Simulation summary

CsNaLiTaS4 (I-4), P = 2 GPa
functional: AM05
mean atomic volume: 25.8 Å^3/atom

ordered Mg0.5Zn0.5Te (I-42d), (110) plane strained biaxially by +1%
functional: r²SCAN
mean atomic volume: 31.5 Å^3/atom

Hf3ZrTi2Au3Cu3 (Cmm2), -1.2% uniaxial deformation along [001]
functional: HSE06
mean atomic volume: 17.4 Å^3/atom

ZrSiCSn (P3m1)
functional: GGA-PBEsol
mean atomic volume: 18.7 Å^3/atom

platinum monoboride (Cmcm)
functional: LDA
mean atomic volume: 10.5 Å^3/atom
expt.: PtB (P63/mmc): volume = 9.91 Å³/atom (diffraction)

Ta5Pd2 (I4/mmm)
functional: r²SCAN
mean atomic volume: 17.1 Å^3/atom

BaCdW2O8 (I-4m2)
functional: HSE06
mean atomic volume: 17.0 Å^3/atom

HRhS2 (Pmn2_1), (010) plane strained biaxially by +2%
functional: BEEF-vdW
mean atomic volume: 17.7 Å^3/atom

MgCdZn2S4 (I-42m)
functional: MACE-MPA-0+D3(BJ) (machine-learned potential)
mean atomic volume: 21.5 Å^3/atom

MgZrRu4 (F-43m)
functional: r²SCAN
mean atomic volume: 16.0 Å^3/atom

Na2LiTaS4 (P-42m), -2% uniaxial deformation along [100]
functional: LDA
mean atomic volume: 32.8 Å^3/atom

Y2SnS (R-3m)
functional: HSE06
mean atomic volume: 24.7 Å^3/atom

V2MnIr3 (P4/mmm)
functional: PET-OMat-S (machine-learned potential)
mean atomic volume: 14.1 Å^3/atom

VAl (Cm)
functional: GGA-PBEsol
mean atomic volume: 14.0 Å^3/atom

Cs2LiInF6 (P-3m1)
functional: r²SCAN
mean atomic volume: 18.4 Å^3/atom

KTaO3 (R-3)
functional: BEEF-vdW
mean atomic volume: 15.9 Å^3/atom
expt.: KTaO3 (Pm-3m): volume = 12.69 Å³/atom (298 K, diffraction)

In2Al5P7 (I-4m2)
functional: GFN1-xTB (tight binding)
mean atomic volume: 22.8 Å^3/atom

ordered Cd0.5Zn0.5Te (I-42d)
functional: PBEsol+D3(BJ)
mean atomic volume: 29.8 Å^3/atom

ZrSi2 (Cmcm), at 3 GPa
functional: HSE06
mean atomic volume: 16.2 Å^3/atom
expt.: ZrSi2 (Cmcm) at ambient pressure: volume = 16.79 Å³/atom (diffraction)

cubic magnesium silicide, (110) plane strained biaxially by +1%
functional: GGA-PBEsol
mean atomic volume: 21.4 Å^3/atom
expt.: unstrained Mg2Si (Fm-3m): volume = 21.34 Å³/atom (diffraction)

GaAl5SbAs5 (P3m1), -1.5% biaxial strain in the (0001) plane
functional: SevenNet-0 (machine-learned potential)
mean atomic volume: 24.1 Å^3/atom

Cs2AuCdI (P4/nmm), P = 6 GPa
functional: r²SCAN
mean atomic volume: 32.9 Å^3/atom

SrCaLa2Rh (P4/mmm)
functional: r²SCAN
mean atomic volume: 38.0 Å^3/atom

ordered Ge0.5Si0.5S2 (I-4)
functional: r²SCAN
mean atomic volume: 23.2 Å^3/atom